Simulation summary

crystal	symmetry	case	functional	remark	result	lab value
Cu2CdSiSe4	I-42m	-	HSE06	-	calculated band gap 1.54 eV	-
monoclinic ordered SrTe0.8Se0.2	No. 12	-	PBEsol	-	energy of formation -1.80 eV/atom	-
tetragonal AsNbSi	No. 129	-3% biaxial (110) strain at constant perpendicular cell length	r²SCAN	-	phonon-limited resistivity at 300 K 31.1 μΩ cm	unstrained AsNbSi (P4/nmm): resistivity 410 μΩ cm (300 K)
Si2SnGe	Cc	+2% uniaxial strain along [001]	HSE06	-	lowest optical phonon at the zone centre (negative if imaginary) 80.93 cm⁻¹	-
BaSr3Au4Sb4	C2/m	-	PBEsol	-	energy of formation -0.90 eV/atom	-
orthorhombic AlBiInP	No. 26	-	MS1	-	volume 28.4 Å³/atom	-
hexagonal N (nitrogen)	No. 194	+1.5% axial strain in the [11-20] direction	LDA	without LO-TO splitting	top optical phonon 2290 cm-1	unstrained N2 (Pa-3): highest zone-centre phonon 2328 cm⁻¹ (Raman)
S	Cmcm	-	HSE06+D3	-	calculated band gap 2.05 eV	S (Fddd): band gap 2.6 eV (300 K)
tetragonal F4H2InK	No. 97	-	r²SCAN	-	volume 14.3 Å³/atom	-
orthorhombic Mo3NbTi2	No. 38	-	PET-OMAD-S (machine-learned potential)	without LO-TO splitting	top optical phonon 269 cm-1	-
trigonal SSe5Ti3	No. 157	-	rVV10	-	density of states within about 0.4 eV of the Fermi level 0.395 states/eV per atom; shear modulus (Hill average) 23.98 GPa; Young's modulus (Hill average) 59.61 GPa; highest zone-centre vibration of the computed cell 314.8 cm⁻¹; energy of mixing from TiSe2 and TiS2 in the P-3m1 structure 0.321 meV/atom; Poisson's ratio (Hill average) 0.243	-
Ca5MgGe2O2	Imm2	-	r²SCAN	-	volume 19.8 Å³/atom	-
rhombohedral Ag3AuSe2	No. 155	-	PBEsol	without LO-TO splitting	top optical phonon 200 cm-1	-
In4PN2Sb	Pm	-	mBEEF	doubtful: it includes the strain energy of another functional's geometry	energy of formation 0.07 eV/atom	-
orthorhombic AgCuF8Sr2	No. 69	-	HSEsol	doubtful	hole mass (harmonic mean over directions) 2.269 m_e	-
orthorhombic ordered SrZn1.5Hg0.5Al2	No. 38	-	HSE06	-	density of states within about 0.4 eV of the Fermi level 0.309 states/eV per atom; highest zone-centre vibration of the computed cell 256.4 cm⁻¹; energy of mixing from SrZn2Al2 and SrHg2Al2 in the I4/mmm structure -7.349 meV/atom	-
CaLu2O4	Cmcm	-	r2SCAN+D3(BJ)	-	energy of formation -3.69 eV/atom	-
Ga6P2As3Sb	P-4m2	+2% biaxial strain in the (001) plane	SevenNet-0 (machine-learned potential)	-	lowest optical phonon at the zone centre (negative if imaginary) 42.39 cm⁻¹	-
monoclinic Cl4NaOSb	No. 12	-	rVV10	-	bulk modulus 28 GPa	-
rhombohedral Mn5Si	No. 155	-	HISS	doubtful; without LO-TO splitting	top optical phonon 229 cm-1	-
orthorhombic CaMgO2 (calcium magnesium oxide)	No. 59	+0.8% (001) biaxial strain	AM05	-	energy relative to the unstrained cell 1.317 meV/atom; mean in-plane stress, positive in tension 2.163 GPa	-
Ge4SSe3	R-3m	-	PBEsol	-	bulk modulus 68 GPa	-
trigonal Al2Ga4PSb5	No. 156	-	r2SCAN0	-	calculated smallest direct gap 1.074 eV	-
trigonal As2MoNb	No. 156	-	HSE06	-	density of states within about 0.2 eV of the Fermi level 0.405 states/eV per atom	-
triclinic ordered In0.25Ga0.75SeI	No. 1	-	r2SCAN+D3(BJ)-ATM+SOC	doubtful: it includes the strain energy of another functional's geometry	energy of mixing from GaSeI and InSeI in the C2/m structure 3.365 meV/atom	-
tetragonal ordered Sn0.125Si0.875	No. 121	at p = 1 GPa	r²SCAN	without LO-TO splitting	top optical phonon 512 cm-1	-
Li4NI	P4/nmm	-	HSE06+D3	-	lowest optical phonon at the zone centre (negative if imaginary) -227.3 cm⁻¹	-
monoclinic Ga2Te5 (digallium pentatelluride)	No. 12	-	r2SCAN+rVV10	-	volume 32.0 Å³/atom	-
triclinic Al2Be2N3P3Si2	No. 1	-	PBEsol	doubtful	long-wavelength refractive index (mean over directions) 2.991	-
monoclinic CuO2Sc	No. 12	-	HSE06	-	calculated band gap 3.63 eV	CuO2Sc (phase not stated): optical gap 3.3 eV
rutile-type ruthenium(IV) oxide	-	-	r²SCAN	-	resistivity from phonons at 300 K (in the basal plane) 30.11 μΩ cm; resistivity from phonons at 300 K (along c) 36.11 μΩ cm; electron-phonon coupling constant λ 0.620; electrons' mean free path at 300 K 5.499 nm	resistivity 40 μΩ cm (298 K), resistivity 36 μΩ cm (along c, 295 K, AC four-probe)
hexagonal O2PSeTi4	No. 187	-	MACE-MPA-0 (machine-learned potential)	-	shear modulus (Hill average) 73.02 GPa; Young's modulus (Hill average) 195.3 GPa; elastic constant C11 268.1 GPa; elastic constant C12 146.9 GPa; elastic constant C13 171.7 GPa; elastic constant C33 293.6 GPa	-